Simulation summary

ordered In0.5Al0.5N (P3m1), +2% equibiaxial strain in (0001) / LDA / calculated minimum direct band gap: 1.127 eV [measured: In0.5Al0.5N (alloy, wurtzite, P63mc): optical gap 2.56 eV (film, sputtered on sapphire, degenerate n-type 10^20-10^21 cm-3, Burstein-Moss shifted)]
cesium indium telluride CsInTe3 (P2_1/c) / HSE06@PBE / calculated minimum direct band gap: 1.838 eV
NbSe2Br2 (C2/m), +3.6% equibiaxial strain in (001), other strain components zero / r2SCAN+D3(BJ)-ATM / calculated minimum direct band gap: 0.999 eV
cadmium zinc tin oxide CdZnSnO4 (Imma), -1.6% equibiaxial strain in (010) / PBEsol / calculated minimum direct band gap: 0.509 eV
Sr6CN2Te (P4/mmm), at 6 GPa / HSE06@PBE / calculated minimum direct band gap: 0.811 eV
lead tin fluoride (PbSnF4) (C222_1), +1% equibiaxial strain in (010) / PBEsol / calculated minimum direct band gap: 3.187 eV [measured: unstrained PbSnF4 (fluorite, Fm-3m): band gap 3.5 eV (quenched to room temperature)]
LuAP (LuAlO3) (R-3c) / HSE06@PBE / calculated minimum direct band gap: 6.861 eV
NaLiNb2O6 (R3) / PBE0 / calculated minimum direct band gap: 5.374 eV
gallium aluminum nitride GaAl2N3 (P3m1) / PBEsol / calculated minimum direct band gap: 2.910 eV [measured: GaAl2N3 (alloy, P63mc): band gap 4.87 eV (film, optical transmittance and reflectance)]
Ge3Si5 (P3m1) / PBE0 (remark: doubtful: the step to a band edge, which was taken from another method's bands, may not hold here) / calculated minimum direct band gap: 1.636 eV
lithium cobalt tantalum oxide Li2Co3TaO8 (R-3m), +2% [0001] uniaxial strain / GLLB-SC / calculated minimum direct band gap: 2.393 eV
BaLa3P3S (P-6m2), on the lattice of BaLa3As3S / PBE0 / calculated minimum direct band gap: 2.510 eV
tantalum niobium oxide TaNbO5 (Pmm2), -0.5% [001] uniaxial strain / BLYP / calculated minimum direct band gap: 2.168 eV
calcium magnesium fluoride CaMgF4 (Cmmm), +2.4% [100] uniaxial strain / GW (G0W0 from PBE) / calculated minimum direct band gap: 10.48 eV
WMoSe3Te (P3m1) / rev-vdW-DF2 / calculated minimum direct band gap: 0.901 eV
Cs2AgInCl6 double perovskite (Fm-3m), -2% uniaxial strain along [111] / HSE06@PBE / calculated minimum direct band gap: 2.249 eV
gallium aluminum oxide GaAlO3 (R3c), +1% equibiaxial strain in (0001) / HSE06@PBE / calculated minimum direct band gap: 5.846 eV [measured: GaAlO3 (alloy, R-3c): band gap 6.45 eV (film, XPS energy-loss onset)]
ordered Ge0.0625Si0.9375 (P3m1), +1.2% [0001]/[11-20] shear strain / HSE06@PBE / calculated minimum direct band gap: 1.561 eV
strontium titanate (SrTiO3) (Amm2), +3% [001] uniaxial strain / GW (G0W0 from LDA) / calculated minimum direct band gap: 4.603 eV [measured: unstrained SrTiO3 (cubic perovskite): smallest direct gap 3.75 eV (Γ-Γ)]
In6TeSe2S3 (Cm), -2.4% [100] uniaxial strain / HSE06@PBE / calculated minimum direct band gap: 1.156 eV
In2AlN3 (P-3m1), at 8 GPa / HSE06@PBE / calculated minimum direct band gap: 2.288 eV
ordered Sc0.5Al0.5N (P3m1) / GW (G0W0 from PBE) / calculated minimum direct band gap: 4.463 eV
LiNbO2 (P63/mmc), at 3 GPa / HSE06@PBE / calculated minimum direct band gap: 2.433 eV
yttrium scandium nitride YSc2N3 (Immm) / PBE (remark: doubtful: the gap is so narrow that the bands may be crossed or inverted) / calculated minimum direct band gap: 0.576 eV